Calculated properties

According to PET-OMat-S (machine-learned potential), a neutral vacant Ca site in intermetallic CaYRh₂ in P4/mmm, No. 123 (32-atom supercell, elemental reference states) has an energy of formation of 2.9 eV.

According to GAM, a Bi dopant on a Co site in Heusler Co₂FeGe in Fm-3m, No. 225 (1 out of 16) (remark: doubtful: it includes the strain energy of another functional's geometry) has a ΔE_sub of 5.5 eV.

According to HISS, a Mn dopant on a Pd site in intermetallic HfPdCuIn in F-43m, No. 216 (1 out of 8) has an electronic density of states near the Fermi level (within about 0.4 eV) of 0.260 states/eV per atom, a spin polarisation in the vicinity of the Fermi level of -12.47 %, a total magnetic moment per cell of 4.665 μB and a highest spin moment of any atom of 4.373 μB.

According to DFT (PBEsol), Cd substituting for Sn in Ca3CoIn3Sn2 in P-62m (1 in 6) has an electronic density of states near the Fermi level (within about 0.4 eV) of 0.572 states/eV per atom.

At the BEEF-vdW level, the (1 0 0) surface of lanthanum palladium nickel antimonide LaPdNiSb₂ in P4/nmm, No. 129 (6.8 Å thick film) (remark: doubtful) shows an electronic density of states near the Fermi level (within about 0.2 eV) of 0.589 states/eV per atom.

At the SCAN+rVV10 level, the intermetallic Sc₂Au₃Ag (1 1 0) surface in P4mm, No. 99 (12.4 Å thick film) (remark: doubtful: it includes the strain energy of another functional's geometry) shows a surface energy per unit area of 1.4 J m-2.

According to r2SCAN meta-GGA, Ti₃HfC₂N₂ in P4/mmm, No. 123 has a unit-cell edge length a of 4.389 angstrom and a c-axis length of 4.348 angstrom.

According to HISS, a two-dimensional crystal of CdI₂ (cadmium iodide) in R-3m, No. 166 (4-layer-thick film) has a calculated band-gap energy of 3.7 eV. As measured, CdI2 (P63mc) has a band gap of 3.2 eV (an indirect gap, at an unstated temperature, by optical absorption, on a single crystal).

At the PET-OMat-S (machine-learned potential) level, the intermetallic Ti₃WNi₂ (1 1 0) surface in P4/mmm, No. 123 (4.4 Å thick film) shows a surface energy per unit area of 2.0 J m-2.

According to vdW-DF3-opt2, the potassium lithium copper bromide KLiCu₂Br₄ in I222, No. 23 has a calculated band-gap energy of 2.0 eV.

According to sX-LDA, the (1 0 0) surface of barium strontium zinc phosphide BaSrZnP₂ in Cmc2₁, No. 36 (4.2 Å thick film) has a calculated band-gap energy of 1.2 eV.

At the HSE06 hybrid DFT level, the NbLaPO (1 0 0) surface in P4/nmm, No. 129 (12.0 Å thick film) shows a calculated band-gap energy of 0.0 eV.

At the SCAN level, Al₅P₂As₂Sb in Cm, No. 8 shows a calculated minimum direct energy gap of 1.280 eV.

According to DFT (PBEsol), half-Heusler yttrium palladium bismuthide in F-43m, No. 216 has a calculated gap between the highest occupied and lowest unoccupied levels of 0.033 eV.

According to MACE-MPA-0 (machine-learned potential), the scandium palladium germanide Sc₃PdGe₃ in C2/m, No. 12 (remark: without LO-TO splitting) has a top zone-centre optical mode of 250 1/cm.

According to r2SCAN meta-GGA, neutral La on the Rh site (site 2 of 2) in lanthanum rhodium phosphide LaRh₂P₂ in P3₂21, No. 154 (30-atom supercell, elemental reference states) has an energy of formation of 2.9 eV.